DFT results

MACE-MPA-0 (machine-learned potential) predicts that AuInPd (R-3m) (remark: without LO-TO splitting) has a highest Γ-point phonon frequency of 156 cm^-1.

r2SCAN predicts that silver lanthanum double molybdate (I-4, no. 82) (at 10 GPa) (remark: without LO-TO splitting) has a highest Γ-point phonon frequency of 906 cm^-1.

HSE06 gives MoSi2-type AlAu₂ (+1% biaxial strain in the (001) plane, other dimensions held) (remark: without LO-TO splitting) a highest Γ-point phonon frequency of 178 cm^-1.

HSE06 predicts that Co₂ScYMg (I-4m2, no. 119) (remark: without LO-TO splitting) has a highest Γ-point phonon frequency of 340 cm^-1.

HSE06 gives Zn₂AuY₃ (P-3m1, no. 164) (remark: without LO-TO splitting) a highest Γ-point phonon frequency of 162 cm^-1.

HSE06 predicts that Ga₂FeSi (P6₃/mmc, no. 194) (-2.4% biaxial strain in the (0001) plane) (remark: without LO-TO splitting) has a highest Γ-point phonon frequency of 434 cm^-1.

PBEsol gives L12 Rh₃Ti (+3% uniaxial strain along [001]) (remark: without LO-TO splitting) a highest Γ-point phonon frequency of 220 cm^-1.

HSE06 gives InAuTe₄ (C2/m, no. 12) (+3% biaxial strain in the (001) plane, other dimensions held) (remark: without LO-TO splitting) a highest Γ-point phonon frequency of 185 cm^-1.

PBEsol predicts that La₂Ge₂Se (R-3m, no. 166) (on the lattice of La2Ge2Te) (remark: without LO-TO splitting) has a highest Γ-point phonon frequency of 176 cm^-1.

PBEsol gives GaRe₅ (Cmmm, no. 65) (+3% biaxial strain in the (100) plane, other dimensions held) (remark: without LO-TO splitting) a highest Γ-point phonon frequency of 182 cm^-1.

PET-OMat-S (machine-learned potential) gives MgPd₅ (Cmmm, no. 65) (remark: without LO-TO splitting) a highest Γ-point phonon frequency of 252 cm^-1.

PBEsol predicts that Mo₂WNbSi₈ (Pmmm, no. 47) (remark: without LO-TO splitting) has a highest Γ-point phonon frequency of 433 cm^-1.

PBEsol gives TiWTa₂ (Fm-3m, no. 225) (remark: without LO-TO splitting) a highest Γ-point phonon frequency of 227 cm^-1.

PBEsol predicts that HfNi (P4/nmm) (remark: without LO-TO splitting) has a highest Γ-point phonon frequency of 184 cm^-1.

SevenNet-0 (machine-learned potential) gives wolframite-type ScTaO4 (P2/c) (+1.5% biaxial strain in the (010) plane, other dimensions held) (remark: without LO-TO splitting) a highest Γ-point phonon frequency of 762 cm^-1.

r2SCAN predicts that In₂AlMg (I-4m2, no. 119) (remark: without LO-TO splitting) has a highest Γ-point phonon frequency of 196 cm^-1.

r2SCAN gives ordered Cs₀.₅Li₀.₅CuBr₂ (I222, no. 23) (+1% uniaxial strain along [100], other dimensions held) (remark: without LO-TO splitting) a highest Γ-point phonon frequency of 304 cm^-1.

PBEsol gives GaPdCoTi (I-4m2, no. 119) (at 4 GPa) (remark: without LO-TO splitting) a highest Γ-point phonon frequency of 291 cm^-1.

PET-OMAD-S (machine-learned potential) predicts that WAlN₃ (Ama2, no. 40) (remark: without LO-TO splitting) has a highest Γ-point phonon frequency of 1157 cm^-1.

When Ge0.3Si0.7 (alloy, Fd-3m) is measured, the highest zone-centre phonon is 499 cm⁻¹ (film, Raman). MACE-MPA-0 (machine-learned potential) predicts that ordered Ge₀.₃Si₀.₇ (R3m, no. 160) (-0.75% biaxial strain in the (0001) plane) (remark: without LO-TO splitting) has a highest Γ-point phonon frequency of 417 cm^-1.

r2SCAN+D3(BJ) gives NbMoS3Se (P3m1) (-1.5% uniaxial strain along [11-20]) (remark: without LO-TO splitting) a highest Γ-point phonon frequency of 430 cm^-1.

PBEsol gives ordered Ge₀.₁₂₅Si₀.₈₇₅ (P-4m2, no. 115) (+1.5% biaxial strain in the (001) plane) (remark: without LO-TO splitting) a highest Γ-point phonon frequency of 491 cm^-1.

SevenNet-0 (machine-learned potential) gives SnLiP (R-3m, no. 166) (remark: without LO-TO splitting) a highest Γ-point phonon frequency of 350 cm^-1.

r2SCAN predicts that BeRbCl₃ (Cmc2₁, no. 36) (+1.6% uniaxial strain along [001]) (remark: without LO-TO splitting) has a highest Γ-point phonon frequency of 629 cm^-1.